{"formula": "MgSn₃S₂Se₂", "sg": "R3̄m, #166", "xc": "HSE06", "remark": "doubtful: it includes the strain energy of another functional's geometry", "enthalpy of formation [eV per atom]": -0.61}
{"formula": "ZnBiTe", "sg": "Pmn21", "xc": "GGA-PBEsol", "enthalpy of formation [eV per atom]": -0.02}
{"formula": "TaSiP", "sg": "P4/nmm, #129", "xc": "GGA-PBEsol", "DOS near EF (about ±0.2 eV) [states/eV per atom]": 0.229, "G_Hill [GPa]": 111.9, "Young's modulus (Voigt–Reuss–Hill average) [GPa]": 280.7, "second-order elastic constant C11 [GPa]": 330.6, "second-order elastic constant C12 [GPa]": 119.1, "second-order elastic constant C13 [GPa]": 96.24}
{"formula": "CaCsSCl", "sg": "R3m, #160", "xc": "LDA", "incompressibility [GPa]": 38}
{"formula": "Sr₂CaPbTe₄", "sg": "P2/m, #10", "case": "+0.5% strain applied along the [001] axis", "xc": "MACE-MPA-0 (machine-learned potential)", "strain energy [meV per atom]": 0.135, "uniaxial stress (tension positive) [GPa]": 0.243}
{"formula": "Na₃MoO₃F₃", "sg": "R3, #146", "case": "-4.5% (0001) biaxial strain", "xc": "r²SCAN", "strain energy [meV per atom]": 18.45, "average in-plane stress (tensile positive) [GPa]": -5.169}
{"formula": "B3NP2", "sg": "Imm2", "case": "+3.6% uniaxial strain along [001]", "xc": "GFN1-xTB (tight binding)", "strain energy [meV per atom]": 13.15, "uniaxial stress (tension positive) [GPa]": 12.14}
{"formula": "Ni₂PtFe", "sg": "P4/mmm, #123", "xc": "r²SCAN", "density [g/cc]": 12.47, "average nearest-neighbor distance [Å]": 2.588, "average distance between Ni and its 12 nearest neighbours [Å]": 2.588, "average distance between Pt and its 12 nearest neighbours [Å]": 2.588}
{"formula": "Rb₂K₃AgO₂Te", "sg": "Pmm2, #25", "xc": "GGA-PBEsol", "enthalpy of formation [eV per atom]": -1.00}
{"formula": "NiBi₂", "sg": "C2/m, #12", "case": "+0.8% strain applied along the [001] axis", "xc": "r²SCAN", "lowest q = 0 optical phonon frequency ν_opt (minus sign if imaginary) [cm-1]": 49.80}
{"formula": "orthorhombic BeSiN2", "sg": "Pna21", "case": "-0.8% biaxial strain in the (001) plane", "xc": "r²SCAN", "longest center-to-vertex distance in the Be coordination polyhedron [Å]": 1.775, "εzz (z normal to the (001) plane) [%]": 0.231}
{"formula": "LaAuZnGa₂", "sg": "I4̄m2, #119", "xc": "r2SCAN+D3(BJ)-ATM", "V/N [Å3/atom]": 19.9}
{"formula": "TiRu₄Zn₂Ge", "sg": "P4/mmm, #123", "xc": "GGA-PBEsol", "calculated band gap [eV]": 0.00}
{"formula": "Li2BaBiP", "sg": "I4mm", "xc": "GGA-PBEsol", "incompressibility [GPa]": 37}
{"formula": "VTa2", "sg": "P-3m1", "case": "on the lattice of VMo2", "xc": "HSE06", "calculated band gap [eV]": 0.00}
{"formula": "Sb₄Se₄BrCl₃", "sg": "P3m1, #156", "case": "-2.4% strain applied along the [11̄00] axis", "xc": "HSE06+D3(BJ)", "calculated smallest valence-to-conduction band gap at the same k-point [eV]": 1.482}
{"formula": "MgZn2O3", "sg": "I-4m2", "case": "-2.25% biaxial strain in the (110) plane, other dimensions held", "xc": "HSE12s", "calculated band gap [eV]": 3.71, "experimental value": "MgZn2O3 (alloy, P63mc): band gap 3.99 eV (film, optical transmission)"}
{"formula": "BP (boron phosphide)", "sg": "P6₃/mmc, #194", "xc": "rSCAN", "DOS near EF (about ±0.2 eV) [states/eV per atom]": 0.256, "mean carrier speed at the Fermi energy [10⁵ m/s]": 11.35}
{"formula": "BaSr2Te3", "sg": "P-3m1", "xc": "GGA-PBEsol", "remark": "without LO-TO splitting", "ω_max(Γ) [cm-1]": 150}
{"formula": "CuPb₂As₃", "sg": "Cc, #9", "xc": "r²SCAN", "calculated band gap [eV]": 0.00}
{"formula": "CdRh₂In", "sg": "Fm3̄m, #225", "xc": "PET-OMAD-S (machine-learned potential)", "V/N [Å3/atom]": 16.0}
{"formula": "CaGeTeSe", "sg": "P2/m, #10", "xc": "PET-MAD-S 1.6 (machine-learned potential)", "θD^el [K]": 283.1}
{"formula": "HfMoC", "sg": "Fmmm, #69", "xc": "optB88-vdW", "calculated band gap [eV]": 0.00}
{"formula": "Be3Hg3S4Se2", "sg": "P3m1", "xc": "GGA-PBEsol", "enthalpy of formation [eV per atom]": -0.45}
{"formula": "1T-hafnium diselenide", "sg": "P3̄m1, #164", "case": "at p = 3 GPa", "xc": "r2SCAN+D3(BJ)", "a-axis lattice constant [Å]": 3.692, "lattice constant c [Å]": 5.923, "density [g/cc]": 7.990, "average nearest-neighbor distance [Å]": 2.642, "shortest Hf–neighbor distance in the first coordination shell [Å]": 2.642, "longest center-to-vertex distance in the Hf coordination polyhedron [Å]": 2.642, "experimental value": "HfSe2 (CdI2 type, P-3m1) at ambient pressure: a = 3.748 Å; HfSe2 (P-3m1) at ambient pressure: density 7.46 g/cm³"}
{"formula": "LuAu₄Sn", "sg": "P6/mmm, #191", "xc": "r²SCAN", "DOS near EF (about ±0.2 eV) [states/eV per atom]": 0.370}
{"formula": "Y₃Ag₄InS₈", "sg": "C2/m, #12", "xc": "HSE06", "calculated band gap [eV]": 2.03}
{"formula": "TiAs₂S₆", "sg": "R3, #146", "xc": "LDA", "calculated band gap [eV]": 1.23}
{"formula": "Ta₅Cu", "sg": "Cmmm, #65", "xc": "optB88-vdW", "calculated band gap [eV]": 0.00}
{"formula": "MgCd₅S₆", "sg": "C222, #21", "xc": "r²SCAN", "static k value": 8.5}
{"formula": "K2AuI", "sg": "Fm-3m", "xc": "SCAN+rVV10", "V/N [Å3/atom]": 33.8}
{"formula": "Hf₆ZrTiRh₄", "sg": "I4mm, #107", "xc": "r²SCAN", "enthalpy of formation [eV per atom]": -0.62}